With LDA, we obtain for Hg2ZnSb2 (P3m1) (+1% biaxial strain in the (0001) plane, other dimensions held) a near-Fermi-level density of states (DOS, window half-width ≈ 0.2 eV) of 0.452 states/eV per atom. With HSE06, we obtain for Cu2NiSnO4 (P2/m) (spins 90° spiral) a magnetic moment of 0.00 Bohr magnetons per atom. Calculations on Cs2LiNF6 (Fm-3m) (at 3 GPa) with G0W0+BSE yield a lowest direct exciton binding energy of 2.311 eV, an optical gap (lowest bright exciton) of 3.654 eV and a RI at 589 nm (incl. excitons) of 1.823. Calculations on thoreaulite (Ta2SnO6) (-4.5% biaxial strain in the (010) plane) with GLLB-SC yield a theoretical minimum vertical band gap of 2.925 eV. With r2SCAN, we obtain for NiMo2Si2 (C2/m) (+1% uniaxial strain along [001]) a length of lattice vector a of 9.752 Å, a lattice parameter b of 3.488 Å, a c lattice constant of 8.978 Å, a theoretical density of 7.672 g/cm3, a mean nearest-neighbor separation of 2.308 Å and a shortest Si nearest-neighbour distance of 2.152 Å. With r2SCAN, we obtain for La5Si4 (C2/m) a formation energy of -0.73 eV atom⁻¹. With mTASK, we obtain for molybdenum(IV) selenide (P-6m2) (remark: doubtful) an electron effective mass m* of 0.78 m_0. Measurements on MoSe2 (1H monolayer, P63/mmc) find an electron mass of 0.8 m_e (monolayer, temperature dependence of Shubnikov-de Haas oscillation amplitude). With PBEsol, we obtain for MgAu2SiSe4 (I-42m) a formation energy of -0.35 eV atom⁻¹. With PBEsol, we obtain for NbW3Ni4Ge4 (Pm) (+1.5% biaxial strain in the (001) plane) a near-Fermi-level density of states (DOS, window half-width ≈ 0.4 eV) of 0.482 states/eV per atom, a strain energy of 6.153 meV per atom and an average in-plane stress (σxx + σyy)/2 (tensile > 0) of 4.886 GPa. Calculations on Fe6Al2O (Fm-3m) with PET-OMat-S (machine-learned potential) yield a cell volume per atom of 14.1 Å^3/atom. Calculations on Pd4CoNi4 (I4/mmm) with HSE12s yield a magnetic moment of 0.76 Bohr magnetons per atom. With rigid-ion Morse (force field), we obtain for BaAl2ZrO6 (R32) a lowest optical-branch frequency at the BZ center (negative for an imaginary mode) of -228.5 cm⁻¹. Calculations on Hf3Zr3Ta2N2 (Fmmm) with PET-OMAD-S (machine-learned potential) yield a cell volume per atom of 17.4 Å^3/atom. With r2SCAN, we obtain for CdCuAs (I41md) a cell volume per atom of 19.1 Å^3/atom. With r2SCAN, we obtain for barium chromate(V) (R-3m) (+2.25% biaxial strain in the (10-10) plane, other dimensions held) a mean nearest-neighbor separation of 1.934 Å, a shortest Ba nearest-neighbour distance of 2.673 Å and a maximum first-shell bond length around barium of 2.985 Å. Calculations on Li2SnS2Se (Cmc2_1) with PBEsol yield a directionally averaged hole effective mass (harmonic mean) of 0.635 m_0, a shear modulus (VRH average) of 12.08 GPa, a Hill-averaged Young's modulus of 32.09 GPa, a ν (Hill average) of 0.328 and a longitudinal wave velocity of the polycrystalline aggregate of 3.787 km s⁻¹. Calculations on TaRhAu (I4mm) with N12 yield a cell volume per atom of 16.1 Å^3/atom. With SevenNet-l3i5 (machine-learned potential), we obtain for Ti2Tl3 (Fdd2) (+3.6% shear strain between [001] and [010]) a strain energy of 1.377 meV per atom and a shear stress τ of 0.561 GPa. Calculations on FeRh2Te4 (P-1) with PET-OMat-S (machine-learned potential) yield a bulk modulus of 58 GPa. Calculations on elemental nitrogen (Cmcm) (at 1.5 GPa) with PBEsol+D3(BJ) yield a theoretical bandgap energy of 6.72 eV. Measurements on N2 (Pa-3) find an optical gap of 8.5 eV (film, 6 K, VUV absorption). With HSE06, we obtain for MoVTe4 (P-3m1) (+1% biaxial strain in the (0001) plane) a maximum site-projected spin moment of 1.476 μB. Calculations on ordered Hf0.25Zr0.75CoNiIn (P-43m) with HSE06 yield a theoretical bandgap energy of 0.00 eV. With HSE06, we obtain for Zr4ZnCdS (P-1) a formation energy of -0.60 eV atom⁻¹. With HSE06, we obtain for ScVIr6 (P4/mmm) (+2.25% shear strain between [100] and [001]) a near-Fermi-level density of states (DOS, window half-width ≈ 0.2 eV) of 0.507 states/eV per atom.